Simulation summary

ordered Mg$_{0.75}$Cd$_{0.25}$O in Pm-3m, +1% biaxial strain in the (110) plane
functional: WC
E(ε) − E(0): 2.120 meV atom⁻¹
average in-plane normal stress (+ tensile, − compressive): 3.072 GPa

alpha-Ga2O3 in R-3c, -0.75% uniaxial strain along [1-100]
functional: DFT (PBEsol)
cell length a: 4.982 Å
unit-cell parameter c: 13.48 Å
ρ$_{calc}$: 6.412 g/cm^3
average nearest-neighbor distance: 1.927 Å
shortest O–X distance (X in the first shell): 1.926 Å
maximum first-shell O–neighbour separation r$_{max}$: 2.086 Å
lab value: unstrained Ga2O3 (α (corundum type), R-3c): a = 4.979, c = 13.429 Å (297 K, X-ray diffraction); unstrained Ga2O3 (α, R-3c): density = 6.4 g/cm³

marcasite-type CoAs$_{2}$
functional: DFT (PBEsol)
ρ$_{calc}$: 7.659 g/cm^3
average nearest-neighbor distance: 2.323 Å
cell length a: 5.071 Å
lattice parameter b: 5.833 Å
unit-cell parameter c: 3.061 Å
d$_{min}$(Co–any atom): 2.323 Å
lab value: density = 7.2 g/cm³ (safflorite, orthorhombic, mineral, specific gravity)

RuCoPtNi in Pmmm, on the lattice of FeCoPtNi
functional: DFT (PBEsol)
average nearest-neighbor distance: 2.544 Å
mean distance d$_{avg}$ of the 12 nearest atoms from the Ru site: 2.564 Å

NaAgS in Pnma, at 4 GPa
functional: PW91
calculated smallest direct gap: 0.176 eV

sulvanite Cu$_{3}$VS$_{4}$
functional: DFT (PBE)
mean atomic volume: 20.1 Å3/atom
lab value: volume = 19.59 Å³/atom (diffraction)

Zn$_{3}$Cd$_{3}$STe$_{5}$ in Pmmm
functional: DFT (r2SCAN)
remark: doubtful: it includes the strain energy of another functional's geometry
ΔH$_{f}$: -0.33 eV atom⁻¹

Pd$_{2}$Si in P6$_{3}$/mmc, at 6 GPa
functional: DFT (PBEsol)
mean atomic volume: 13.5 Å3/atom
lab value: Pd2Si (P-62m) at ambient pressure: volume = 13.94 Å³/atom (diffraction)

zinc-blende Sn$_{0.5}$Ge$_{0.5}$, at 4 GPa
functional: GFN1-xTB (tight binding)
mean atomic volume: 26.8 Å3/atom

MgGe$_{2}$ZrO$_{5}$ in P3m1, +0.75% biaxial strain in the (0001) plane
functional: r²SCAN+rVV10
remark: without LO-TO splitting
highest-frequency Γ mode without LO–TO splitting: 720 cm-1

PdAu$_{5}$Sn$_{2}$ in Pmm2
functional: PET-OMat-S (machine-learned potential)
mean atomic volume: 19.0 Å3/atom

Fe$_{2}$AlB$_{2}$ MAB phase, +1% biaxial strain in the (100) plane, other dimensions held
functional: SevenNet-l3i5 (machine-learned potential)
E(ε) − E(0): 1.982 meV atom⁻¹
average in-plane normal stress (+ tensile, − compressive): 3.466 GPa

Li$_{2}$CdPd in Fm-3m
functional: DFT (PBEsol)
ρ$_{calc}$: 6.622 g/cm^3
average nearest-neighbor distance: 2.666 Å
cell length a: 6.157 Å
mean distance d$_{avg}$ of the 8 nearest atoms from the Pd site: 2.666 Å

Cu$_{3}$TeS$_{3}$Cl in R3m
functional: LAK
remark: doubtful
m$_{h}$* (harmonic average over directions): 1.025 m0

ordered Sc$_{0.5}$Al$_{0.5}$N in P-3m1
functional: DFT-LDA
mean atomic volume: 9.5 Å3/atom

SrCu$_{2}$S$_{2}$ in I4/mmm
functional: AM05
lowest zone-center optical phonon frequency (negative if imaginary): 79.33 cm-1

ordered GeS$_{0.5}$Te$_{0.5}$ in Cm, -3% biaxial strain in the (100) plane
functional: GW (G₀W₀@PBE)
remark: doubtful: the gap is so narrow that the bands may be crossed or inverted
calculated energy gap: 0.03 eV

cubic perovskite CaZrO$_{3}$
functional: DFT (PBE)
remark: doubtful
m$_{h}$* (harmonic average over directions): 1.305 m0

MgZnO2 in R3m, +1% biaxial strain in the (0001) plane
functional: DFT (PBE)
remark: without LO-TO splitting
highest-frequency Γ mode without LO–TO splitting: 521 cm-1

HfZrTi2O8 in P422
functional: DFT (PBE)
calculated energy gap: 2.97 eV

InBAs$_{2}$ in P3m1
functional: PW91
mean atomic volume: 21.0 Å3/atom

NiTi$_{2}$S$_{2}$Se$_{2}$ in C2/m
functional: SevenNet-0 (machine-learned potential)
bulk modulus B: 88 GPa

AuInCr$_{4}$Te$_{8}$ in F-43m
functional: DFT-LDA
DOS near E$_{F}$ (about ±0.4 eV): 0.326 states/eV per atom
spin polarization near the Fermi level: 33.23 %
maximum local spin moment: 2.942 μ_B

ordered Sn$_{0.5}$Si$_{0.5}$O$_{2}$ in Pmma, at 1.5 GPa
functional: GLLB-SC
calculated smallest direct gap: 5.387 eV

alpha-Fe2O3 in R-3c
functional: WC
remark: doubtful: the run may have ended in a false, metastable or unconverged electronic or spin state
calculated energy gap: 0.23 eV
lab value: band gap = 2.3 eV

GeHfO$_{4}$ in Cmmm
functional: AM05
calculated smallest direct gap: 1.623 eV

VGeSi in P4mm
functional: DFT-LDA
mean atomic volume: 13.2 Å3/atom

PbSnSSe in P4/mmm
functional: PET-OMat-S (machine-learned potential)
lowest zone-center optical phonon frequency (negative if imaginary): -113.0 cm-1

NbWSe$_{4}$, two-dimensional (2D) nanosheet, +1% biaxial strain in its plane
functional: SevenNet-l3i5 (machine-learned potential)
E(ε) − E(0): 2.294 meV atom⁻¹
mean normal membrane stress (tension positive): 1.081 N/m

CdMnSe$_{2}$ in C2/m
functional: DFT (PBEsol)
mean atomic volume: 20.7 Å3/atom

AuAgIn in F-43m
functional: DFT (PBEsol)
mean atomic volume: 21.6 Å3/atom

ordered Zr$_{0.25}$Ti$_{0.75}$O$_{2}$ in Cm
functional: DFT-LDA
mean atomic volume: 12.2 Å3/atom